Computed values

WC predicts that MnFe₃Pt₄ [I4/mmm] (remark: not the ground state; doubtful: it includes the strain energy of another functional's geometry) has an enthalpy of formation of -0.22 eV atom⁻¹.
r2SCAN+D4 gives cubic CdS [F4̄3m] a volume of 25.1 A^3/atom. Measurements on it find a volume of 24.81 Å³/atom (diffraction).
GFN1-xTB (tight binding) gives Si₅Ge₂Sn₃ [Cm] (+2% biaxial strain parallel to (001)) a volume of 25.6 A^3/atom.
HSE06@PBE gives beta-quartz SiO₂ (+1.2% biaxial strain parallel to (101̄0)) a calculated E_g of 7.28 eV. When unstrained SiO2 (hexagonal, P3121) is measured, the band gap is 8.9 eV (direct).
GGA-PBE gives ScIn₂BN₄ [Pm] an electron band mass of 0.19 m_e.
AM05 predicts that GeSn2N4 [P21/m] (+2% uniaxial strain along [001]) has a volume of 15.6 A^3/atom.
GGA-PBEsol gives W₂RuFe₃ [Ama2] (-0.5% biaxial strain parallel to (010)) a unit cell dimension a of 7.689 Å, a b-axis lattice constant of 8.184 Å, a cell parameter along the c axis of 4.734 Å, a theoretical density of 14.19 g/cm3, an average nearest-neighbor distance of 2.443 Å and a minimum first-shell distance around W of 2.705 Å.
GGA-PBEsol gives γ-TiCu [P4/nmm] (at 4 GPa) a volume of 13.5 A^3/atom. Experimentally, TiCu (P4/nmm) at ambient pressure has a volume of 14.22 Å³/atom (diffraction).
rSCAN predicts that Ti₅NiBSi₂ [Amm2] (+2% biaxial strain parallel to (001)) has a volume of 14.0 A^3/atom.
EAM (force field) gives TaW₆ [I4/mmm] (-0.75% biaxial strain parallel to (001)) a volume of 16.0 A^3/atom.
PET-OMat-S (machine-learned potential) gives FeCoNi [I4mm] a volume of 11.1 A^3/atom.
PBE+D3(BJ) predicts that Pt2Se3Te [P-3m1] has a density of states N(E) averaged over approximately E_F ± 0.4 eV of 0.323 states/eV per atom.
GGA-PBE gives PrCoPd [Cmcm] a volume of 20.6 A^3/atom.
PBEsol+D3 predicts that MgCdZn2O4 [Amm2] (+2.4% biaxial strain in the (001) plane) has a calculated E_g of 0.77 eV.
HSE06@PBE gives Y2PF3 [Cmmm] (at 4 GPa) a calculated direct gap E_g,dir of 1.898 eV.
GGA-PBE predicts that ZrSnS2Se2 [Cm] (+2.4% biaxial strain in the (100) plane) has a calculated E_g of 0.00 eV.